{"formula": "LuFe2HfO6", "sg": "Pc", "xc": "r2SCAN+U", "largest atomic magnetic moment [Bohr magnetons]": 3.94, "saturation magnetisation μ_0M_s [T]": 0.00, "magnetic energy difference ΔE = E_other − EFM (lowest-energy other order) [meV per magnetic atom]": -81.4}
{"formula": "VCaF7", "sg": "Imma", "xc": "r2SCAN+rVV10", "formation enthalpy [eV per atom]": -3.34}
{"formula": "SrThF6", "sg": "P42/m", "case": "no spin", "xc": "r2SCAN+rVV10", "bulk modulus [GPa]": 47}
{"formula": "Al7Mo3Ti10", "sg": "R-3m", "xc": "DFT-PBE", "D_calc [g/cm^3]": 4.93, "energy above the lowest-energy combination of other phases [meV per atom]": 36, "crystal binding energy relative to isolated atoms [eV per atom]": 5.13, "DOS at EF [per eV per atom]": 0.73}
{"formula": "Ba3NiO5", "sg": "I4/mcm", "xc": "r2SCAN+U", "atomic volume [Å3/atom]": 17.0}
{"formula": "KAs3O4Cl2", "sg": "P1", "xc": "r2SCANh", "computed minimum vertical gap between the valence and conduction bands [eV]": 5.01, "D_calc [g/cm^3]": 2.86, "energy above the lowest-energy combination of other phases [meV per atom]": 39}
{"formula": "ordered Cs0.2Rb0.8Br", "sg": "Cmcm", "xc": "DFT (r2SCAN)", "net magnetic moment μ [μB per atom]": 0.00}
{"formula": "DyPt3B2", "sg": "P6/mmm", "xc": "DFT-PBE", "remark": "4f moments left out", "net magnetic moment μ [μB per atom]": 0.03}
{"formula": "TiNaRbO3", "sg": "C2/c", "xc": "r2SCAN+rVV10", "bulk modulus [GPa]": 72}
{"formula": "Ba2ZnAs2", "sg": "Ibam", "xc": "DFT-PBE", "formation enthalpy [eV per atom]": -0.98}
{"formula": "Ni9Ti2Hf", "sg": "R3m", "xc": "DFT (r2SCAN)", "formation enthalpy [eV per atom]": -0.46}
{"formula": "PbAgSr", "sg": "P-6m2", "xc": "DFT (r2SCAN)", "bulk modulus [GPa]": 41}
{"formula": "cesium tetrachloromanganate(II)", "sg": "P21/m", "xc": "DFT-PBE", "largest atomic magnetic moment [Bohr magnetons]": 4.13, "saturation magnetisation μ_0M_s [T]": 0.00, "magnetic energy difference ΔE = E_other − EFM (lowest-energy other order) [meV per magnetic atom]": -1, "measured": "Cs2MnCl4 (α (low-temperature, K2NiF4 type), I4/mmm): ordered moment = 4.9 μB (for Mn, 4.2 K, neutron diffraction)"}
{"formula": "Al2LaGe2", "sg": "P-3m1", "xc": "DFT (r2SCAN)", "atomic volume [Å3/atom]": 22.5, "measured": "volume = 22.43 Å³/atom (diffraction)"}
{"formula": "tantalum phosphide", "sg": "P-6m2", "xc": "DFT-PBE", "atomic volume [Å3/atom]": 15.9}
{"formula": "CuY2Ge2", "sg": "C2/m", "xc": "DFT (r2SCAN)", "D_calc [g/cm^3]": 6.36, "crystal binding energy relative to isolated atoms [eV per atom]": 4.78, "DOS at EF [per eV per atom]": 0.423}